Calculated properties

| crystal | space group | method | theoretical bandgap energy [eV] | expt. |
|---|---|---|---|---|
| Li2BaTe2 | No. 139 | DFT-PBE | 1.34 | - |
| NaLiCoS2 | No. 156 | hybrid DFT (HSE06) | 2.79 | - |
| LiBaBi | No. 189 | r2SCAN+rVV10 | 0.91 | - |
| NaBeP | No. 194 | DD-RSH-CAM | 2.54 | - |
| demicheleite-(I) (BiSI) | - | DD-r2SCANH with spin-orbit coupling | 1.86 | band gap 1.5 eV (powder, room-temperature diffuse reflectance) |
| SiCl2 | No. 148 | r2SCAN+D4 | 3.08 | - |
| Li2MoO4 | No. 146 | DFT-PBE | 4.40 | - |
| Cr2O3(SO4)2 | No. 2 | r2SCAN+U | 1.50 | - |
| Bi2MgTiO6 | No. 146 | an optimally tuned hybrid with spin-orbit coupling | 3.89 | - |
| Fe2O3 | No. 12 | HSE06+D3 | 3.15 | Fe2O3 (phase not stated): band gap 2.2 eV (bulk) |
| B8 BaO | - | DD-r2SCANH with spin-orbit coupling | 4.70 | BaO (rocksalt, Fm-3m): band gap 4.0 eV |
| NaBi3S5 | No. 12 | DFT-PBE | 1.26 | - |
| RbTl5O3 | No. 157 | r2SCAN+rVV10 | 1.40 | - |
| AgAuI2 | P-42m | hybrid DFT (HSE06) | 2.39 | - |
| NaCo2ScO6 | No. 26 | hybrid DFT (HSE06) | 1.35 | - |
| Ba2ZnGe3 | No. 191 | r2SCAN+rVV10 | 0.00 | - |